Computed values

ZrV6N7 (R-3, rhombohedral) / GFN1-xTB (tight binding) / mean atomic volume: 8.4 Å^3/atom
stannite Cu2CdSnS4 (I-42m), +1.2% biaxial strain in the (001) plane / r²SCAN / mean atomic volume: 21.4 Å^3/atom
Mn2GaAl (Pmmm, orthorhombic) / PBE / mean atomic volume: 13.3 Å^3/atom
AlSb (F-43m) / PET-MAD-S 1.6+D3(BJ) (machine-learned potential) / mean atomic volume: 29.1 Å^3/atom [expt.: volume 28.86 Å³/atom (diffraction)]
Ti2HfMoC4 (C2/m, monoclinic), under uniaxial strain of +1.2% in the [010] direction / LDA / mean atomic volume: 10.4 Å^3/atom
SnS2 (I4/m, tetragonal), under uniaxial strain of -1.5% in the [001] direction / LDA / mean atomic volume: 26.4 Å^3/atom
NaLi2CuTiSe4 (P-42m) / PBE / mean atomic volume: 25.3 Å^3/atom
HfPtS4 (P2/m), +0.8% biaxial strain in the (001) plane / MACE-MPA-0+D3(BJ) (machine-learned potential) / mean atomic volume: 20.1 Å^3/atom
PtRuGeSi (P21) / PBE / mean atomic volume: 14.4 Å^3/atom
Ru7Co (Im-3m, cubic) / MACE-MPA-0 (machine-learned potential) / mean atomic volume: 14.0 Å^3/atom
Mn6InGaN2 (P4/mmm, tetragonal) / MACE-MPA-0 (machine-learned potential) / mean atomic volume: 11.7 Å^3/atom
2H-SiC (P6_3mc, hexagonal), (0001) plane strained biaxially by +0.75% / CHGNet 0.3.0 (machine-learned potential) / mean atomic volume: 10.6 Å^3/atom [expt.: unstrained SiC (P63mc): volume 10.34 Å³/atom (diffraction)]
WMo3S6Se2 (Pmm2, orthorhombic) / PET-MAD-S 1.6+D3(BJ) (machine-learned potential) / mean atomic volume: 18.5 Å^3/atom
Ag (R-3m, rhombohedral) / MACE-MPA-0 (machine-learned potential) / mean atomic volume: 18.0 Å^3/atom [expt.: Ag (Fm-3m): volume 17.05 Å³/atom (293 K, diffraction)]
dhcp Pd (P6_3/mmc, hexagonal) / MACE-MPA-0 (machine-learned potential) / mean atomic volume: 15.6 Å^3/atom [expt.: Pd (Fm-3m): volume 14.71 Å³/atom (diffraction)]
CuAuBr2 (R-3m) / r²SCAN / mean atomic volume: 21.4 Å^3/atom
CuBiTe2 (R3m, rhombohedral) / PET-MAD-S 1.6 (machine-learned potential) / mean atomic volume: 33.1 Å^3/atom
YRh2Si2 (I4/mmm, tetragonal) / PBEsol / mean atomic volume: 16.0 Å^3/atom
Lu2Se3 (R-3c, rhombohedral) / PBEsol / mean atomic volume: 26.4 Å^3/atom
NbV4C3 (P6_3/mmc, hexagonal), under an applied pressure of 5 GPa / GFN1-xTB (tight binding) / mean atomic volume: 9.8 Å^3/atom
MoP (P-6m2, hexagonal) / PBEsol / mean atomic volume: 14.2 Å^3/atom [expt.: volume 14.35 Å³/atom (diffraction)]
ZnInAlO4 (Imma, orthorhombic), under uniaxial strain of -1.5% in the [010] direction / PBEsol / mean atomic volume: 11.0 Å^3/atom
TiTaC2 (P4/mmm) / PBE / mean atomic volume: 10.8 Å^3/atom
SrSbP (P4/nmm), +2.4% biaxial strain in the (001) plane / LDA / mean atomic volume: 28.4 Å^3/atom
Ga3Al3AsP5 (P1, triclinic) / SevenNet-l3i5 (machine-learned potential) / mean atomic volume: 21.2 Å^3/atom
TiNbCuAl5 (P4/mmm) / r²SCAN / mean atomic volume: 15.4 Å^3/atom
ScNb2VB4 (P1, triclinic), 59% unlike-species pairs, P1 ordering / r2SCAN+rVV10 / mean atomic volume: 11.1 Å^3/atom
Ru2CoIrSi8 (R3m), at 3 GPa / PET-MAD-S 1.6 (machine-learned potential) / mean atomic volume: 14.2 Å^3/atom
rhombohedral SbI3 / MACE-MPA-0+D3(BJ) (machine-learned potential) / mean atomic volume: 39.7 Å^3/atom [expt.: volume 42.20 Å³/atom (diffraction)]
W4S7Te (P3m1), -1.5% uniaxial strain along [11-20] / PET-OMAD-S+D3(BJ) (machine-learned potential) / mean atomic volume: 17.1 Å^3/atom
simple cubic Sn, under an applied pressure of 0.5 GPa / MS2 / mean atomic volume: 27.3 Å^3/atom [expt.: Sn (I41/amd) at ambient pressure: volume 27.05 Å³/atom (diffraction)]
Pb2SSe (R-3m) / PET-OMat-S (machine-learned potential) / mean atomic volume: 28.5 Å^3/atom